Compound, Symmetry, System, Functional, Remark, Result, measured
H₃IO₂, P1̄, -, r²SCAN+D4, without LO-TO splitting, highest zone-center phonon 3697 cm⁻¹, -
BOF, I4̄, -, r²SCAN0, -, volume 14.7 Å³ per atom, -
CdV2O5Cl2, P21/m, -, r²SCAN+rVV10, -, volume 16.8 Å³ per atom, -
Rb₂MnS₂, Ibam, -, GGA-PBE, -, magnetic moment 0.00 μB per atom, -
LiAl(CN₂)₂, C2/m, start: r²SCAN, GW (G0W0 from r²SCAN), -, calculated band gap 6.13 eV, -
V₃Ir₁₁, Cmmm, -, GGA-PBE, -, bulk modulus 323 GPa, -
BeTe, F4̄3m, -, AFQMC on cohesion (against r²SCAN), -, correction by AFQMC to the cohesive energy 0.00 eV per atom, -
RhVO₄, Cmmm, -, GGA-PBE, -, volume 10.3 Å³ per atom, -
SnBr₂, Pnnm, -, AFQMC on cohesion (against r²SCAN+rVV10), -, correction by AFQMC to the cohesive energy 0.04 eV per atom, -
HgUO4, Cmmm, -, r²SCAN, -, bulk modulus 75 GPa, -
SrMnAsH, P4/nmm, -, r²SCAN, -, volume 19.1 Å³ per atom, -
Cs₂KAs, P6₃/mmc, -, r²SCAN+rVV10, -, magnetic moment 0.00 μB per atom, -
AlCrO₂, P2/c, -, GGA-PBE, -, formation energy -2.07 eV per atom, -
Cs3Li2In3Br12, P-4m2, -, r²SCAN, -, volume 32.1 Å³ per atom, -
Ag2MnSnS4, Pmn21, -, r²SCAN, -, density 4.55 g/cm³; energy above competing phases 6 meV/atom; cohesive energy 3.53 eV/atom, "density 4.574 g/cm³ (agmantinite, orthorhombic, calculated from X-ray cell)"
Li₄BiSe₂I₃, P3̄m1, -, r²SCAN+D4, -, density 4.87 g/cm³; states at Fermi level 0.063 per eV per atom, -
LiLuF₄, I4₁/a, -, r²SCAN, -, density 6.20 g/cm³; energy above competing phases -21 meV/atom, "density 6.19 g/cm³ (scheelite, single crystal)"
K4ZnTlP3, P-6, -, r²SCAN, -, formation energy -0.35 eV per atom, -
ErAs, P6₃/mmc, -, r²SCAN, -, formation energy -1.73 eV per atom, "ErAs (NaCl structure, Fm-3m): formation enthalpy -75.6 kcal/mol"
CsHg₄Bi₃, P4/mmm, -, "PBE, from the elastic constants", -, longitudinal sound speed of a polycrystal 1.98 km/s; shear sound speed of a polycrystal 0.84 km/s; Debye temperature from the elastic constants 86 K, -
Li3VO4, Pmn21, -, r²SCAN+D3, -, magnetic moment 0.00 μB per atom, -
orthorhombic Ag₂SO₄, -, -, r²SCAN, -, formation energy -0.99 eV per atom, "formation enthalpy -716 kJ/mol (298.15 K, evaluated thermochemical table)"
Ni3Se4, Fd-3m, -, r²SCAN, -, formation energy -0.37 eV per atom, -
CoVO₄, P4/nmm, -, r²SCAN, -, magnetic moment 0.00 μB per atom, -